{"compound": "Pt2CrTaO8", "space_group": "Immm", "method": "r2SCAN+U", "heat of formation [eV per atom]": -1.78}
{"compound": "orthorhombic Sr2Al3", "space_group": "Fdd2", "method": "r2SCAN meta-GGA", "heat of formation [eV per atom]": -0.23}
{"compound": "fergusonite lutetium niobate", "method": "r2SCAN meta-GGA", "heat of formation [eV per atom]": -3.43}
{"compound": "Ba3GaN3", "space_group": "P63/m", "method": "r2SCAN meta-GGA", "heat of formation [eV per atom]": -0.69}
{"compound": "monoclinic Sb2AsS2", "space_group": "C2/m", "method": "r2SCAN+D4", "heat of formation [eV per atom]": -0.22}
{"compound": "orthorhombic MgHg2Se3", "space_group": "Imm2", "method": "r2SCAN meta-GGA", "heat of formation [eV per atom]": -0.65}
{"compound": "rhombohedral Zn2Al3CrO8", "space_group": "R-3m", "method": "r2SCAN meta-GGA", "heat of formation [eV per atom]": -2.75}
{"compound": "La5Sn2O12", "space_group": "C2/m", "method": "r2SCAN meta-GGA", "heat of formation [eV per atom]": -3.03}
{"compound": "monoclinic ZrMoO5", "space_group": "C2/c", "method": "HSE06 hybrid DFT", "heat of formation [eV per atom]": -2.57}
{"compound": "rhombohedral Ti5Sn2C3", "space_group": "R-3m", "method": "r2SCAN+rVV10", "heat of formation [eV per atom]": -0.89}
{"compound": "SrAg2SiSe4", "space_group": "I-42m", "method": "r2SCAN+rVV10", "heat of formation [eV per atom]": -0.86}
{"compound": "cubic La3Se4", "space_group": "I-43d", "method": "r2SCAN+rVV10", "heat of formation [eV per atom]": -2.33, "experimental value": "formation enthalpy = -1340 kJ/mol, or -1.984 eV/atom (298 K)"}